Task: estimate the r²SCAN+rVV10 result for ZnCN$_2$ (space group R$\bar{3}$m, #166) (+1% uniaxial strain parallel to [1$\bar{1}$00]).
Answer: unit-cell edge length a 3.243 Å, cell length c 14.01 Å, density 4.144 g/cm³, avg. NN distance r$_{NN}$ 1.462 Å, smallest first-neighbour distance of nitrogen 1.228 Å and longest N–neighbour distance in the first coordination sphere 1.228 Å

Task: estimate the DFT (r2SCAN) result for Cu$_4$FeRu (space group Pmmm, #47) (remark: doubtful: it includes the strain energy of another functional's geometry).
Answer: heat of formation 0.23 eV atom⁻¹

Q: What does PET-OMat-S (machine-learned potential) give for Cd7S5SeTe (space group R3m)?
A: The bulk modulus K is 48 GPa.

Q: What does PET-OMat-S (machine-learned potential) give for Pb4CuSe2Te3 (space group I4mm)?
A: The mean atomic volume is 30.4 Å3/atom.

Q: What does DFT (PBEsol) give for HoAgO$_2$ (space group R$\bar{3}$m, #166) (remark: not the ground state; doubtful: the gap is so narrow that the bands may be crossed or inverted)?
A: The calculated energy band gap is 0.07 eV.

Q: What does DFT (PBEsol) give for CoNiSi$_4$ (space group R$\bar{3}$m, #166) (constrained to the IrCoSi$_4$ lattice)?
A: The density of states within about 0.4 eV of the Fermi energy is 0.262 states/eV per atom.

Q: What does HSE06+D3 give for CO2 (space group Pbcn) (remark: doubtful: two programs disagree under rVV10)?
A: The mean atomic volume is 15.5 Å3/atom.
Experiment gives CO2 (Pa-3) a volume of 14.82 Å³/atom (150 K, diffraction).

Task: estimate the revM06 result for Mg2Hg3Se5 (space group I-4m2).
Answer: calculated minimum direct energy gap 2.551 eV and median energy of optical transitions 6.939 eV